First-principles data

Crystal; Symmetry; Functional; Remark; Volume [Å³/atom]; lab value
luberoite (Pt₅Se₄); -; PET-MAD (a learned potential that was trained on r2SCAN), at its own relaxed structure and not DFT's; -; 19; volume = 18.35 Å³/atom (diffraction)
erbium monosilicide; Cmcm; LDA; -; 20; volume = 20.49 Å³/atom (diffraction)
jadarite LiNaHSiB₃O₈; -; BLYP; -; 10; volume = 9.90 Å³/atom (298 K, diffraction)
beta-germanium disulfide; -; PBE0; it relaxed far from the starting structure; 31; volume = 25.78 Å³/atom (diffraction)
RbTi₂P₃O₁₂; R-3c; HSE06; -; 13; volume = 12.97 Å³/atom (295 K, diffraction)
tetragonal cesium superoxide; I4/mmm; rev-vdW-DF2; -; 23; volume = 24.55 Å³/atom (diffraction)
SnIrZr; P-62c; PBEsol; -; 19; SnIrZr (P-62m): volume = 18.88 Å³/atom (diffraction)
CuSO4; Pnma; PBE+D3; -; 12; volume = 11.30 Å³/atom (diffraction)
V₃BiPb₃O₁₂; Cc; vdW-DF-cx; -; 16; -
chalcopyrite zinc silicon phosphide; -; revPBE+D3; -; 18; -
LaNiC2; Amm2; LAK; -; 14; -
L12 Cu₃Pt; -; rVV10; -; 13; -